Calculated properties

crystal  symmetry  system  theory  remark  result  lab value
ScK₂RbCl₆  R3̄, rhombohedral  -  revM11  -  computed band gap 10.7 eV  -
tetragonal NbKO₃  -  -  DFT-PBEsol  -  volume 13 Å³/atom  volume = 12.98 Å³/atom (diffraction)
ZrLa₂BaO₆  R3, rhombohedral  -  WC  -  formation energy -3.5 eV/atom  -
AlInBeSe₃S  P1, triclinic  -  DFT-PBEsol  -  bulk modulus 46 GPa  -
ZnPbCdMgSe₄  I4̄, tetragonal  -  DFT-r2SCAN  -  formation energy -0.8 eV/atom  -
MgSrBa  F4̄3m, cubic  at the lattice parameters of BaSrIn  DFT-PBEsol  doubtful: two programs disagree under PBEsol  electron-phonon coupling constant λ 0.538  -
VCuAs  P4/nmm  -  DFT-PBEsol  -  density of states within about 0.4 eV of the Fermi level 0.573 states/eV per atom  -
chalcopyrite CdGeAs₂  -  P = 2 GPa  GW (G0W0 from HSE06)  -  computed band gap 0.8 eV  CdGeAs2 (chalcopyrite, I-42d) at ambient pressure: band gap = 0.53 eV (298 K)
ZnCuAgGeTe₄  I4̄, tetragonal  (001)-plane biaxial strain: +1.5%  DFT-PBEsol  -  lowest optical phonon at the zone centre (negative if imaginary) 40.95 cm⁻¹  -
Cd₄Sr₄SiGe₃  I4mm, tetragonal  -  DFT-PBEsol  without LO-TO splitting  highest zone-center phonon 213 cm-1  -
Bi₂V₂ZrSc  I4mm, tetragonal  -  rev-vdW-DF2  -  formation energy -0.1 eV/atom  -
Sr2SiO4  Fddd  -  DFT-HSE06  -  electron effective mass 0.43 m_e  -
GaPdLaN  P4/nmm, tetragonal  -  DFT-PBEsol  -  formation energy -1.0 eV/atom  -
AlTe  F-43m  -  r²SCAN+D3(BJ)  -  volume 34 Å³/atom  -
ZnAlPTe  R3m  -  PET-OMat-S (machine-learned potential)  -  formation energy -0.5 eV/atom  -
AlCuBe₂Te₄  I4̄2m, tetragonal  -  DFT-HSE06  -  computed band gap 2.4 eV  -